DFT results

Sn5SSe4 [R-3m] (-1% biaxial strain in the (0001) plane) was studied in PET-OMAD-S (machine-learned potential), where its atomic volume equals 26 Å³/atom.

Within GFN1-xTB (tight binding), trigonal BAl3P2As2 [No. 156] is found to have an atomic volume of 19 Å³/atom.

Within DFT-PBE, w-boron nitride (under biaxial strain of -0.8% in the (11-20) plane) is found to have an atomic volume of 6 Å³/atom. In the lab, unstrained BN (F-43m) shows a volume of 5.91 Å³/atom (diffraction).

trigonal ordered Si0.5Ge0.5 [No. 164] (under biaxial strain of +1.6% in the (11-20) plane) was studied in GFN1-xTB (tight binding), where its atomic volume equals 24 Å³/atom.

Within SevenNet-0 (machine-learned potential), rhombohedral ordered ScIn0.5Ga0.5Se3 [No. 146] (under biaxial strain of +1% in the (0001) plane) is found to have an atomic volume of 25 Å³/atom.

Within DFT-PBEsol, GaAlS3 [Cm] is found to have an atomic volume of 19 Å³/atom.

Within DFT-PBE, trigonal WCrFe4 [No. 164] is found to have an atomic volume of 12 Å³/atom.

orthorhombic Pb2BiNbO6 [No. 25] was studied in rVV10, where its atomic volume equals 17 Å³/atom.

skutterudite iridium triphosphide was studied in PET-OMat-S (machine-learned potential), where its atomic volume equals 16 Å³/atom.

Within EAM (force field), hexagonal close-packed tantalum metal (remark: doubtful: it relaxed to a cell whose proportions differ from the given one's by over 8%) is found to have an atomic volume of 18 Å³/atom. Experiment gives Ta (P-421m) a volume of 18.34 Å³/atom (diffraction).

Within PET-OMat-S (machine-learned potential), tetragonal cobalt disilicide [No. 139] is found to have an atomic volume of 12 Å³/atom. Experiment gives CoSi2 (Fm-3m) a volume of 12.87 Å³/atom (diffraction).

Within PET-OMat-S (machine-learned potential), Hf3CrC2N2 [P4mm] is found to have an atomic volume of 12 Å³/atom.